DFT results

| compound | space group | case | theory | result | expt. |
|---|---|---|---|---|---|
| rhombohedral Ta8C5 | R-3m, #166 | - | PET-MAD-S 1.6 (machine-learned potential) | G_VRH 127.9 GPa; polycrystalline Young's modulus (Hill) 326.1 GPa; second-order elastic constant C11 418.4 GPa; second-order elastic constant C12 134.1 GPa; second-order elastic constant C13 160.9 GPa; second-order elastic constant C33 425.3 GPa | - |
| orthorhombic NiPtFe2 | Pmmm, #47 | - | PET-OMat-S (machine-learned potential) | G_VRH 127.4 GPa; polycrystalline Young's modulus (Hill) 307.4 GPa; Hill-averaged Poisson ratio 0.206; aggregate compressional wave velocity VP 5.165 km s⁻¹; vt (polycrystal) 3.141 km s⁻¹; θD^el 454.5 K | - |
| Ga2AlP2Sb | Cm | - | PET-MAD-S 1.6 (machine-learned potential) | G_VRH 40.16 GPa; polycrystalline Young's modulus (Hill) 100.6 GPa; Hill-averaged Poisson ratio 0.252; HV (empirical estimate) 6.065 GPa; aggregate compressional wave velocity VP 5.350 km s⁻¹; vt (polycrystal) 3.080 km s⁻¹ | - |
| tetragonal VTaC2 | P4/mmm, #123 | - | PET-OMat-S (machine-learned potential) | G_VRH 190.5 GPa; polycrystalline Young's modulus (Hill) 471.6 GPa; second-order elastic constant C11 551.4 GPa; second-order elastic constant C12 208.2 GPa; second-order elastic constant C13 136.9 GPa; second-order elastic constant C33 628.9 GPa | - |
| HfNbN2 | P-6 | - | PET-OMat-S (machine-learned potential) | G_VRH 144.1 GPa; polycrystalline Young's modulus (Hill) 363.5 GPa; second-order elastic constant C11 419.5 GPa; second-order elastic constant C12 176.7 GPa; second-order elastic constant C13 138.9 GPa; second-order elastic constant C33 541.7 GPa | - |
| monoclinic AlIn2YN4 | P2/m, #10 | - | PET-OMAD-S (machine-learned potential) | G_VRH 93.54 GPa; polycrystalline Young's modulus (Hill) 235.0 GPa; Hill-averaged Poisson ratio 0.256; aggregate compressional wave velocity VP 6.421 km s⁻¹; vt (polycrystal) 3.676 km s⁻¹; θD^el 530.5 K | - |
| monoclinic Ti3HfSi2Ge2 | Pm, #6 | - | PET-OMAD-S (machine-learned potential) | G_VRH 80.75 GPa; polycrystalline Young's modulus (Hill) 202.5 GPa; Hill-averaged Poisson ratio 0.254; aggregate compressional wave velocity VP 5.936 km s⁻¹; vt (polycrystal) 3.409 km s⁻¹; θD^el 450.8 K | - |
| wurtzite gallium mononitride | P63mc, #186 | - | DFT-PBEsol | G_VRH 107.2 GPa; polycrystalline Young's modulus (Hill) 270.4 GPa; second-order elastic constant C11 344.4 GPa; second-order elastic constant C12 128.2 GPa; second-order elastic constant C13 92.85 GPa | shear modulus = 123 GPa (isotropic average of measured elastic constants), Young's modulus = 295 GPa (nanoindentation), C11 = 390 GPa (298 K), C12 = 145 GPa (wurtzite), C13 = 106 GPa (single crystal, 300 K) |
| cubic barium metatitanate | Pm-3m, #221 | keeping the PbTiO3 lattice | DFT-PBEsol | G_VRH 132.9 GPa; polycrystalline Young's modulus (Hill) 331.3 GPa; second-order elastic constant C11 386.0 GPa; second-order elastic constant C12 134.1 GPa; second-order elastic constant C44 137.7 GPa | unstrained BaTiO3 (cubic, Pm-3m): Young's modulus = 120 GPa (ceramic, above Tc), C11 = 214 GPa, C12 = 140 GPa, C44 = 108 GPa (single crystal, paraelectric phase); unstrained BaTiO3 (tetragonal, P4mm): shear modulus = 67 GPa (polycrystal, 293 K, isotropic average from single-crystal data) |
| Ta2NbW3 | Cmmm | - | PET-OMAD-S (machine-learned potential) | G_VRH 65.96 GPa; polycrystalline Young's modulus (Hill) 180.4 GPa; Hill-averaged Poisson ratio 0.367; aggregate compressional wave velocity VP 4.322 km s⁻¹; vt (polycrystal) 1.978 km s⁻¹; θD^el 260.6 K | - |
| orthorhombic Zn3CdSe3Te | Pmm2, #25 | - | Stillinger-Weber (force field) | G_VRH 30.68 GPa; polycrystalline Young's modulus (Hill) 79.83 GPa | - |
| hexagonal NbTaN2 | P-6m2, #187 | - | PET-MAD-S 1.6 (machine-learned potential) | G_VRH 219.3 GPa; polycrystalline Young's modulus (Hill) 522.5 GPa; second-order elastic constant C11 544.1 GPa; second-order elastic constant C12 147.7 GPa; second-order elastic constant C13 108.6 GPa; second-order elastic constant C33 731.9 GPa | - |